Computed values

We ran BEEF-vdW on rutile VO2 (space group P42/mnm) (-1% uniaxial strain along [110]) and found that its atomic volume is 10.0 Å3/atom. As measured, unstrained VO2 (P42/mnm) has a volume of 9.77 Å³/atom (diffraction).
We ran DFT (r2SCAN) on Ca2PdO4 (space group Cmmm) and found that its E_form is -2.17 eV per atom.
We ran hybrid DFT (HSE06) on LaIr3Ge2 (space group P6/mmm) and found that its electronic density of states near the Fermi level (within about 0.2 eV) is 0.221 states/eV per atom.
We ran PET-MAD-S 1.6+D3(BJ) (machine-learned potential) on Bi4 Sb2 Se3 (space group #164) and found that its E_form is -0.17 eV per atom.
When Cl6 Li1 Na2 Rh1 (space group #146) (+0.8% uniaxial strain along [0001]) is calculated with MACE-MPA-0 (machine-learned potential), the atomic volume is 25.0 Å3/atom.
When Pd1 Ta2 (space group #129) is calculated with hybrid DFT (HSE06) (remark: without LO-TO splitting), the ω_max(Γ) is 197 cm-1.
We ran MACE-MPA-0 (machine-learned potential) on Ag1 Cr1 Ni2 (space group #123) (at 5 GPa) (remark: without LO-TO splitting) and found that its ω_max(Γ) is 272 cm-1.
We ran DFT (r2SCAN) on Cl6 Li2 Rb1 Y1 (space group #148) (+5.4% shear strain between [0001] and [1-100]) and found that its strain-induced change in total energy is 1.472 meV atom⁻¹ and its σ_shear is 0.298 GPa.